[HSE06@PBE] ordered YIn0.5Ga0.5O3 (P-6m2, #187): theoretical Eg = 3.7 eV
[HSE06@PBE] MgAl2S4, sheet: theoretical Eg = 3.2 eV
[rev-vdW-DF2] GeGa4Te7 (P-3m1, #164), -2% uniaxial strain along [1-100]: theoretical Eg = 0.0 eV
[DFT (PBE)] KLaTi2O6 (Amm2, #38): theoretical Eg = 2.1 eV
[DFT-LDA] ordered Hf0.5Zr0.5SnS4 (P3m1, #156): theoretical Eg = 0.8 eV
[HSE06 hybrid DFT] CuZnO2 (P-6m2, #187): theoretical Eg = 0.0 eV
[PW91] ordered Mg0.5Cd0.25Zn0.25O (P4mm, #99), -0.8% uniaxial strain along [110]: theoretical Eg = 0.7 eV
[r2SCAN+D3(BJ)] ordered Sn0.25Ge0.75 (P-4m2, #115): theoretical Eg = 0.0 eV
[HSE06@PBE] P4O3S3 (C2, #5): theoretical Eg = 3.0 eV
[r2SCAN+rVV10] antiperovskite Ca3PbO (Pm-3m), -1% uniaxial strain along [110] (remark: doubtful: the gap is so narrow that the bands may be crossed or inverted): theoretical Eg = 0.1 eV
[DFT (PBE)] ordered In1.5Ga0.5O3 (R3, #146), -1.2% uniaxial strain along [0001]: theoretical Eg = 1.2 eV
[PBE+D3(BJ)] bismuth-IV: theoretical Eg = 0.0 eV [experimental value: Bi (phase not stated): band gap 0.8 eV (monolayer, planar honeycomb bonded to SiC(0001), topologically nontrivial gap)]
[GW (G0W0 from PBE)] Mo2SSe3 (P3m1), +3% shear strain between [1-100] and [11-20]: theoretical Eg = 1.0 eV
[GW (G0W0 from PBE)] MgZn2S2Se (P3m1, #156): theoretical Eg = 2.6 eV
[PBE+D3(BJ)] CdI2-type platinum dioxide, +2.4% biaxial strain in the (0001) plane: theoretical Eg = 1.1 eV [experimental value: PtO2 (P-3m1): band gap 1.3 eV (film, optical)]
[DFT-LDA] Hf3S4Se2, sheet, +1% uniaxial strain in its plane, at right angles to a shortest lattice vector: theoretical Eg = 0.8 eV
[HSE03] rock-salt germanium selenide (Fm-3m, #225) (remark: doubtful: the step to a band edge, which was taken from another method's bands, may not hold here): theoretical Eg = 0.0 eV [experimental value: GeSe (orthorhombic): band gap 1.2 eV (approximate value)]
[HSE06 hybrid DFT] CaCl2 (Fm-3m): theoretical Eg = 6.3 eV [experimental value: CaCl2 (Pnnm): band gap 10.5 eV (single crystal, XPS and quantum yield)]
[PBEsol+D3(BJ)] GaAl2P2N (P3m1): theoretical Eg = 0.0 eV
[DFT-LDA] cubic indium nitride, -1% biaxial strain in the (001) plane: theoretical Eg = 0.0 eV [experimental value: unstrained InN (zincblende, F-43m): band gap 0.61 eV (direct)]
[GW (G0W0 from PBE)] rock-salt lead selenide, started as rocksalt: theoretical Eg = 0.7 eV [experimental value: band gap 0.27 eV (powder, diffuse reflectance)]
[DFT (PBE)] TaPbS2 (P6_3/mmc, #194), -0.8% biaxial strain in the (0001) plane: theoretical Eg = 0.0 eV [experimental value: unstrained TaPbS2 (P63/mmc): band gap 0 eV (a metal, no gap)]
[DFT (PBE)] HfZrO4 (P-4m2): theoretical Eg = 4.3 eV
[PBE0] rutile germania (P4_2/mnm, #136), +0.8% biaxial strain in the (001) plane: theoretical Eg = 3.7 eV [experimental value: unstrained GeO2 (rutile, P42/mnm): band gap 4.68 eV (10 K, optical absorption)]